DFT results

| formula | space group | system | functional | remark | result | experimental value |
|---|---|---|---|---|---|---|
| PbSiGe₂ | P-4m2, #115 | +0.5% uniaxial strain along [110] | AM05 | doubtful | density of states within about 0.2 eV of the Fermi energy 0.095 states/eV per atom | - |
| WO3 | Pm-3m | -2.4% uniaxial strain along [111] | DFT-PBE | without LO-TO splitting | highest Γ-point phonon frequency 572 cm⁻¹ | - |
| Ru₂Cu₅Al₅ | R3, #146 | -2% biaxial strain in the (0001) plane | DFT-PBE | - | lattice constant a 4.591 Å; lattice constant c 26.15 Å; crystal density 6.834 g/cc; mean nearest-neighbour (NN) spacing 2.536 Å; shortest Ru–X distance (X in the first shell) 2.505 Å; longest Ru–neighbour distance in the first coordination sphere 2.813 Å | - |
| ordered In₀.₅Ga₀.₅P | Pmc2₁, #26 | Pm order with 67% unlike pairs | DFT-PBE | - | energy relative to the ordered P3m1 structure -20.04 meV/atom | - |
| TiSe₂O₆ | P2₁/c, #14 | +1.5% biaxial strain in the (100) plane | r²SCAN+D3(BJ)-ATM | - | volume 14 Å³/atom | unstrained TiSe2O6 (P21/c): volume = 13.75 Å³/atom (diffraction) |
| PdSeS | Pca2₁, #29 | -1% biaxial strain in the (001) plane | rev-vdW-DF2 | - | longest Se–neighbour distance in the first coordination sphere 2.466 Å; out-of-plane strain normal to (001) 2.636 % | - |
| Al8C3Sn3 | C2/m | - | PET-OMat-S (machine-learned potential) | - | volume 18 Å³/atom | - |
| ordered ScTa₀.₅Nb₀.₅O₄ | P2, #3 | - | DFT-PBEsol | - | formation energy from the elements -3.2 eV/atom | - |
| Ti₂N | P-3m1, #164 | on the lattice of Ti2O | DFT (LDA) | - | computed electronic band gap 0.0 eV | - |
| SnPb₃Se₂Te₂ | Pm, #6 | - | revPBE | - | computed electronic band gap 0.5 eV | - |
| ordered InP₀.₂₅As₀.₇₅ | Cm, #8 | - | DFT-r2SCAN | - | formation energy from the elements -0.4 eV/atom | - |
| In3As2Sb | I-4m2 | - | PBE+SOC | - | computed electronic band gap 0.0 eV | - |